We ran r2SCAN on NbPdCu4 (F-43m, #216) and found that its near-Fermi-level density of states (DOS, window half-width ≈ 0.2 eV) is 0.622 states/eV per atom, its direction-averaged Drude plasma frequency is 3.912 eV and its ρ0λ averaged over transport directions is 10.42 10⁻¹⁶ Ω m².
When scheelite-type CaWO4 (+1% uniaxial strain along [001]) is calculated with HSE06, the calculated smallest valence-to-conduction band gap at the same k-point is 5.833 eV, the strain energy is 0.411 meV/atom and the axial stress under uniaxial loading (tensile positive) is 0.980 GPa.
We ran PBEsol+D3(BJ) on Cd2Al2Se5 (P-3m1, #164) (on the lattice of Mg2Al2Se5) (remark: without LO-TO splitting) and found that its highest optical phonon frequency at Γ is 482 cm^-1.
We ran HSE06 on Rb2SnMg2Te4 (C2/m, #12) and found that its calculated smallest valence-to-conduction band gap at the same k-point is 1.880 eV and its directional harmonic mean hole mass ⟨1/mh*⟩⁻¹ is 0.633 m₀.
Measurements on MoTe2 (P21/m) find a formation enthalpy of -84 kJ/mol (powder, 298.15 K, quoted from O'Hare and Hope). When 1T-MoTe2 (P-3m1) is calculated with LDA, the ΔEf is -0.14 eV/atom.
We ran HISS on InGa2AsSb2 (P3m1) and found that its calculated E_gap is 0.00 eV.
We ran PBEsol on CaNbO3 (R3c) and found that its bulk elastic modulus is 166 GPa.
When WNi4 (R-3m) is calculated with HISS (remark: doubtful: the cell isn't fully relaxed), the magnetization M is 0.70 μB/atom.
We ran r2SCAN on K2MgTe2 (Ibam, #72) and found that its V/N is 37.8 A^3/atom.
We ran PBEsol on CaScAu2Pb2 (P-3m1, #164) (remark: doubtful: it relaxed to a cell whose proportions differ from the given one's by over 8%) and found that its calculated E_gap is 0.00 eV.
We ran HSE06 on Ta5Ru (Cmmm, #65) and found that its min. optical phonon freq. at Γ (imag. as negative) is 105.6 cm^-1.
When BaInAl (I4/mmm, #139) is calculated with WC, the near-Fermi-level density of states (DOS, window half-width ≈ 0.2 eV) is 0.590 states/eV per atom.